According to rMGGAC, parkerite-type Rh₃Bi₂Se₂ has an electronic DOS in a window of about ±0.4 eV centered on the Fermi energy of 0.463 states/eV per atom.
At the HSE level, a neutral Y vacancy in YRh4Si2 [P42/mnm] (28-atom cell) shows an electronic DOS in a window of about ±0.4 eV centered on the Fermi energy of 0.476 states/eV per atom.
At the GGA-PBEsol level, monoclinic Pr₂Ag₂O₅ [C2/m] shows an electronic DOS in a window of about ±0.4 eV centered on the Fermi energy of 1.264 states/eV per atom, a spin polarisation near the Fermi level of 93.26 % and a max. atomic spin moment ms of 1.590 μB.
According to r²SCAN, the neutral vanadium self-interstitial in trigonal MgInVCl₆ [P312] (27-atom supercell, elemental reference states) (remark: doubtful: the reference from which the result counts may be unsound) has a defect formation enthalpy ΔHf of -2.02 eV.
At the r²SCAN level, a neutral Ag vacancy in tetragonal Mg₆RhAg [I4/mmm] (72-site supercell) shows a mean radial displacement of the defect's first coordination shell (positive outward) of -0.128 angstrom and a displacement d_max of the most displaced host atom of 0.128 angstrom.
At the r2SCAN+rVV10 level, a neutral Pb vacancy (site 2 of 2) in orthorhombic Pb₃CdSeTe₃ [Pmmm] (32-site supercell) (remark: doubtful: the moment doesn't fit the electron count, so bands are partly filled on this k-mesh) shows a net spin magnetic moment per cell of 0.904 μB and a max. atomic spin moment ms of 0.096 μB.
At the HISS level, a (110)-oriented monoclinic Ta₃MoN₄ surface [P2/m] (12.5 Å slab) shows a calculated band gap Eg of 0.00 eV.
According to r²SCAN, Ni substituting for Mn in MnCo2Ge [Fm-3m] (1 in 8) has an energy of substitution of 0.69 eV.
According to r²SCAN, MnPdTe2 [R3m] has an electronic DOS in a window of about ±0.4 eV centered on the Fermi energy of 0.484 states/eV per atom, a spin polarisation near the Fermi level of 25.87 % and a max. atomic spin moment ms of 4.105 μB.
At the PBEsol+DMFT level, monoclinic PtNi₃ [C2/m] shows a long-time d-shell moment in the paramagnet (maximum over sites) of 0.381 μB, a largest unscreened (instantaneous) d-shell local moment of 1.050 μB and a quasiparticle mass enhancement 1/Z of 2.095.
According to r²SCAN, a (001)-oriented film of Pt₂SnBi (film thickness ca. 15 Å, Miller–Bravais indices {10-10} in the underlying hexagonal lattice) (remark: doubtful) has an electronic DOS in a window of about ±0.2 eV centered on the Fermi energy of 0.422 states/eV per atom.
At the GGA-PBEsol level, Hf incorporated on the La sublattice (site 2 of 2) in triclinic La₂W₂O₉ (1/4 substitution) (remark: doubtful: the result may have an error that comes from the set-up or the analysis) shows a max. atomic spin moment ms of 0.145 μB.
According to r2SCAN+D3(BJ), a (100)-oriented tetragonal GeSiC surface [I4̄m2] (10.0 Å slab) (remark: doubtful) has an electron work function of 4.57 eV.
At the HSE level, the (11-20) surface of CsKZn2As2 [P-3m1] (4.2 Å film) shows a mean NN distance of 2.704 angstrom, a slab thickness between the outermost nuclei of 5.070 angstrom and a shortest interatomic contact of 2.318 angstrom.
According to r²SCAN, a (100)-oriented tetragonal LaRh₄Ge₂ surface [P4₂/mnm] (11.6 Å slab) has a surface energy of 1.75 J m-2.
At the GGA-PBEsol level, a (100)-oriented film of MnPd₂Ga (thickness ≈ 8 Å, indexed as {110} in the underlying tetragonal cell) shows a max. atomic spin moment ms of 4.200 μB.
According to rev-vdW-DF2, Ga4Sb3As [Cm] has an electronic DOS in a window of about ±0.4 eV centered on the Fermi energy of 0.057 states/eV per atom.
At the r²SCAN level, a (100)-oriented tetragonal Hf₂TiGa₂ surface [P4/mbm] (3.5 Å slab) shows a total magnetic moment per atom of 0.65 μB per atom.
According to r²SCAN, a (110)-oriented cubic ordered NbW₀.₅Mo₀.₅ surface [F4̄3m] (6.8 Å slab) has a surface energy of 2.84 J m-2.
According to HSE, a (112̄0)-oriented film of BaGeAs (~9 Å thick) has an electronic DOS in a window of about ±0.2 eV centered on the Fermi energy of 0.315 states/eV per atom.
According to WC, cubic Pd₃Sb₂S₂ [I2₁3] has an electronic DOS in a window of about ±0.4 eV centered on the Fermi energy of 0.287 states/eV per atom.
At the HSE level, Al substituting for Nb (3-fold site) in Ba5Nb4O15 [P-3m1] (1 in 4) (remark: doubtful) shows a calculated largest gap near EF of 1.742 eV. Experimentally, undoped Ba5Nb4O15 (P-3m1) has a band gap of 3.78 eV (powder, diffuse reflectance).
According to r²SCAN, a neutral Hf vacancy in trigonal SrHfB₂C₂ [P3̄m1] (24-site supercell) has a mean radial displacement of the defect's first coordination shell (positive outward) of -0.050 angstrom and a displacement d_max of the most displaced host atom of 0.071 angstrom.
At the HSE level, neutral B at an interstitial site in tetragonal Au₅InGe [P4/mmm] (28-site supercell) shows an electronic DOS in a window of about ±0.4 eV centered on the Fermi energy of 0.266 states/eV per atom.